Computed values

We ran DFT-PBEsol on fcc platinum (at 2.5 gigapascals) and found that its bulk modulus is 303 GPa. When Pt (Fm-3m) at ambient pressure is measured, the bulk modulus is 280 GPa.
When SrWS4 (I41/a) is calculated with DFT-PBEsol, the bulk modulus is 38 GPa.
When α-GeTe (R3m) (-2% biaxial strain in the (0001) plane) is calculated with DFT-PBEsol, the bulk modulus is 46 GPa. Measurements on unstrained GeTe (rhombohedral, R3m) find a bulk modulus of 38.7 GPa (ceramic, 300 K, derived from ultrasonic sound velocities).
When NiOs3Al4 intermetallic (Im-3m) is calculated with PET-OMAD-S (machine-learned potential), the bulk modulus is 217 GPa.
When cubic boron monoarsenide (F-43m) is calculated with DFT-PBEsol, the bulk modulus is 139 GPa. In the lab, it shows a bulk modulus of 148 GPa (cubic).
We ran DFT-PBEsol on CHfNZr (P4/mmm) and found that its bulk modulus is 261 GPa.
When AgAl6 intermetallic (R-3) is calculated with DFT-PBEsol, the bulk modulus is 88 GPa.
We ran DFT-PBEsol on niningerite (magnesium monosulfide) and found that its bulk modulus is 79 GPa. In experiments on it, the bulk modulus is 78.9 GPa.
We ran PET-OMAD-S (machine-learned potential) on rock salt lead monotelluride (Fm-3m) (at 2 gigapascals) and found that its bulk modulus is 52 GPa. As measured, PbTe (Fm-3m) at ambient pressure has a bulk modulus of 41.1 GPa (303 K).
We ran PET-OMAD-S (machine-learned potential) on LiScAl6 intermetallic (Fm-3m) and found that its bulk modulus is 72 GPa.
When vacancy-ordered double perovskite rubidium chloroplatinate (in the unit cell of Cs2PtCl6) is calculated with PET-MAD-S 1.6 (machine-learned potential), the bulk modulus is 7 GPa.
We ran DFT (LDA) on rock salt barium monosulfide (Fm-3m) (at 1.5 gigapascals) and found that its bulk modulus is 58 GPa. In experiments on BaS (Fm-3m) at ambient pressure, the bulk modulus is 55.6 GPa.
We ran PET-OMAD-S (machine-learned potential) on AlGa3P4 (aluminum gallium phosphide) (P-43m) and found that its bulk modulus is 80 GPa.
When YScAlN3 (yttrium scandium aluminum nitride) (P3m1) is calculated with PET-OMat-S+D3(BJ) (machine-learned potential), the bulk modulus is 199 GPa.
When HfZr2TiN4 (hafnium zirconium titanium nitride) (I-4m2) is calculated with SevenNet-l3i5 (machine-learned potential), the bulk modulus is 259 GPa.
When PdMgF6 (R-3) is calculated with PET-OMAD-S (machine-learned potential), the bulk modulus is 33 GPa.
We ran DFT-PBE on RuCoGa2 intermetallic (P4/mmm) and found that its bulk modulus is 191 GPa.
We ran DFT-PBEsol on Ca4S3O (Pm-3m) and found that its bulk modulus is 67 GPa.
When CHfSiZr (P4/mmm) is calculated with PET-OMat-S (machine-learned potential), the bulk modulus is 150 GPa.
We ran DFT-PBEsol on zinc-blende ZnS (F-43m) and found that its bulk modulus is 80 GPa. Experimentally, ZnS (F-43m) has a bulk modulus of 76.9 GPa (sphalerite).
When NaCl-type yttrium monoarsenide is calculated with PET-OMAD-S (machine-learned potential), the bulk modulus is 85 GPa.
We ran PBE+D3(BJ) on GaAlO3 (gallium aluminum oxide) (R3m) ((0001) plane strained biaxially by +1%) and found that its bulk modulus is 93 GPa.
We ran PET-OMat-S (machine-learned potential) on Hf2CuAl intermetallic (P4/mmm) (in the unit cell of Ti2CuAl) and found that its bulk modulus is 208 GPa.
We ran DFT-PBEsol on Mg3PbS4 (magnesium lead sulfide) (Pm-3m) and found that its bulk modulus is 70 GPa.